Calculated properties

formula & symmetry & system & theory & remark & result & experiment \\
\hline
ordered Ga0.2Al0.8As0.2Sb0.8 & R3m & - & GGA-PBEsol & without LO-TO splitting & highest phonon wavenumber at q = 0 (without LO–TO splitting) 351 1/cm & - \\
Ba2ZnO3 & Immm & - & MACE-MPA-0 (machine-learned potential) & - & atomic volume 18.2 Å^3/atom & Ba2ZnO3 (C2/c): volume = 17.36 Å³/atom (diffraction) \\
Al3PAs2 & P3m1 & (0001) biaxial strain, ε = +1.6% & DD-r2SCANH & - & calculated direct band gap 2.986 eV & - \\
ordered Al0.8Ga0.2 & I4/m & - & HSE & - & B0 76 GPa & - \\
Mg4Ga2AsPN8 & Pm & - & PET-MAD-S 1.6 (machine-learned potential) & - & atomic volume 11.4 Å^3/atom & - \\
Tl2SnTe & I-42d & - & SevenNet-0 (machine-learned potential) & - & atomic volume 40.0 Å^3/atom & - \\
TaIr2Cu & P4/mmm & - & r²SCAN & - & ΔHf -0.46 eV/atom & - \\
B20 cobalt monosilicide & P2_13 & - & GFN1-xTB (tight binding) & - & atomic volume 11.5 Å^3/atom & - \\
TaRh2Zn & Fm-3m & - & r²SCAN & - & ρ_calc 12.87 g/cm3; average nearest-neighbour interatomic distance 2.666 Å; unit-cell edge length a 6.156 Å; mean bond length between the Ta site and its 8 nearest neighbours 2.666 Å & - \\
BaRh2Zn3 & P6/mmm & - & HSE & - & D(E) averaged from about 0.2 eV below to about 0.2 eV above EF 0.179 states/eV per atom & - \\
chalcopyrite copper gallium sulfide & - & uniaxial strain ε = -2% along [110] & r²SCAN & - & elastic strain energy 2.541 meV per atom; uniaxial stress (tension positive) -2.193 GPa & - \\
Ca2AuBi & Fm-3m & -2.25% biaxial strain in the (001) plane & GGA-PBEsol & without LO-TO splitting & highest phonon wavenumber at q = 0 (without LO–TO splitting) 188 1/cm & - \\